DFT results

According to r2SCAN+rVV10, CsLiHgCl4 in P21/m has a V/N of 28.3 Å³ per atom.
At the r2SCAN+rVV10 level, Ag3TeS4 in I-42m shows a V/N of 24.2 Å³ per atom.
In experiments on BaZn2As2 (Pnma), the volume is 23.19 Å³/atom (diffraction). At the r2SCAN+rVV10 level, BaZn2As2 in Fddd shows a V/N of 23.9 Å³ per atom.
At the DFT (r2SCAN) level, ZrTiCo2Sb2 in Pm shows a V/N of 17.7 Å³ per atom.